{"compound": "cubic GaAs", "system": "+0.75% isotropic strain within the (001) plane", "measured": "unstrained GaAs (F-43m): volume = 22.59 Å³/atom (diffraction)", "method": "PET-OMat-S (machine-learned potential)", "volume [Å³ per atom]": 24}
{"compound": "SbVC2", "space_group": "P63mc", "method": "PBE", "volume [Å³ per atom]": 14}